As measured, Si0.4Ge0.6 (alloy, amorphous) has an optical gap of 1.53 eV (film, hydrogenated (about 10 at.% H), E04 gap (absorption 10^4 cm-1), photothermal deflection spectroscopy). With HSE06 hybrid DFT, we obtain for a tin dopant on a silicon site (site 1 of 2) in Ge3Si2 (I-4m2, no. 119) (on 1 of 20 sublattice sites) a computed widest gap near the Fermi level of 0.971 eV and a computed gap between filled and empty levels of 0.971 eV.
Calculations on a manganese dopant on a sodium site in WNiLaNaO6 (P2_1/m, no. 11) (on 1 of 4 sublattice sites) with r²SCAN0 yield a computed widest gap near the Fermi level of 3.401 eV, a computed gap between filled and empty levels of 1.161 eV, a net spin moment of the cell of 12 μB and a largest spin moment on one atom of 4.486 μB.
With vdW-DF2, we obtain for GaSI (Pmn2_1, no. 31) a computed widest gap near the Fermi level of 0.841 eV and a computed gap between filled and empty levels of 0.841 eV.
Calculations on a neutral strontium vacancy in Li2SrSe2 (lithium strontium selenide) (P-3m1, no. 164) (supercell of 30 atoms) with PBEsol0 yield a computed widest gap near the Fermi level of 3.512 eV and a computed gap between filled and empty levels of 0.000 eV.
Calculations on a hydrogen dopant on an oxygen site (6-fold site) in Ca6SnO8 (calcium tin oxide) (Fm-3m, no. 225) (on 1 of 16 sublattice sites) with mTASK yield a computed widest gap near the Fermi level of 5.108 eV and a computed gap between filled and empty levels of 0.000 eV.
Calculations on Ga substituting for Ge in Na2TiGeO5 (P4/nmm) (1 in 4) with HSE06 hybrid DFT yield a computed widest gap near the Fermi level of 4.714 eV, a computed gap between filled and empty levels of 0.300 eV, a net spin moment of the cell of 1 μB and a largest spin moment on one atom of 0.183 μB.
Experimentally, undoped CaMoO4 (tetragonal scheelite, I41/a) has a band gap of 4.5 eV (single crystal, optical absorption). With HSE06 hybrid DFT, we obtain for a chromium dopant on a calcium site in scheelite-type calcium molybdenum oxide (on 1 of 4 sublattice sites) a computed widest gap near the Fermi level of 2.636 eV, a computed gap between filled and empty levels of 2.636 eV, a net spin moment of the cell of 4 μB and a largest spin moment on one atom of 3.362 μB.
Calculations on a tellurium dopant on a sulfur site (next to 3 Cd and 1 Mg) in MgCd4S5 (magnesium cadmium sulfide) (I-4, no. 82) (doped with 20% tellurium) with HSE06 hybrid DFT yield a computed widest gap near the Fermi level of 2.241 eV and a computed gap between filled and empty levels of 2.241 eV.
Calculations on Ga2RaSiSe6 (P1, no. 1) with HSE06 hybrid DFT yield a computed widest gap near the Fermi level of 3.192 eV and a computed gap between filled and empty levels of 3.192 eV.
With HSE06 hybrid DFT, we obtain for a tellurium dopant on an antimony site (next to 4 Ga) in Ga2AlSb3 (gallium aluminum antimonide) (P31m, no. 157) (on 1 of 18 sublattice sites) a computed widest gap near the Fermi level of 0.600 eV and a computed gap between filled and empty levels of 0.000 eV.
Experiment gives Ni2SiO4 (Pnma) an ordered moment of 2.03 μB (for Ni, 2 K, neutron powder diffraction). With HSE06 hybrid DFT, we obtain for gamma-dinickel orthosilicate a computed widest gap near the Fermi level of 4.654 eV, a computed gap between filled and empty levels of 4.654 eV and a largest spin moment on one atom of 1.742 μB.
With r²SCAN+D3(BJ), we obtain for a carbon dopant on a sulfur site (site 1 of 3) in Cu2AgPS4 (Pmn2_1, no. 31) (on 1 of 16 sublattice sites) a computed widest gap near the Fermi level of 1.275 eV and a computed gap between filled and empty levels of 0.000 eV.